Computed values

According to r2SCAN, TaNb5Mo6Al4 [No. 5] has a volume per atom of 16.2 Å^3/atom.

At the SevenNet-0 (machine-learned potential) level, SnGe6Pb [No. 156] ((0001)-plane biaxial strain: +1.5%) shows a volume per atom of 28.3 Å^3/atom.

According to PBE, HgZnO2 [No. 65] (+1.2% uniaxial deformation along [100]) has a volume per atom of 15.9 Å^3/atom.

When unstrained Mg2As2O7 (C2/m) is measured, the volume is 11.77 Å³/atom (diffraction). At the PBEsol level, thortveitite-type Mg2As2O7 ((010)-plane biaxial strain: -1.5%) shows a volume per atom of 11.9 Å^3/atom.

At the PET-OMAD-S (machine-learned potential) level, ZrSi2O6 [No. 21] (at 3 GPa) shows a volume per atom of 16.6 Å^3/atom.

According to PBE, BaSrIn2O5 [No. 9] (+0.5% uniaxial deformation along [100]) has a volume per atom of 16.8 Å^3/atom.

Experimentally, unstrained Ca2RuO4 (Pbca) has a volume of 12.69 Å³/atom (diffraction). According to r2SCAN, Ca2RuO4 [Cmce] (-1% biaxial strain in the (001) plane) has a volume per atom of 12.4 Å^3/atom.

At the r2SCAN level, MgCu2-type SrAl2 shows a volume per atom of 23.5 Å^3/atom.

In experiments on unstrained KBe2BO3F2 (R32), the volume is 11.78 Å³/atom (diffraction). According to PET-MAD-S 1.6 (machine-learned potential), KBBF (KBe2BO3F2) ((0001)-plane biaxial strain: -2.25%) has a volume per atom of 11.6 Å^3/atom.

According to PBEsol, Hg2P3Cl [No. 15] (+0.8% uniaxial deformation along [100]) has a volume per atom of 21.7 Å^3/atom.

At the LAK level, Li5TaS5 [No. 12] shows a volume per atom of 18.6 Å^3/atom.

According to LDA, TiMoSi2 [No. 25] has a volume per atom of 14.1 Å^3/atom.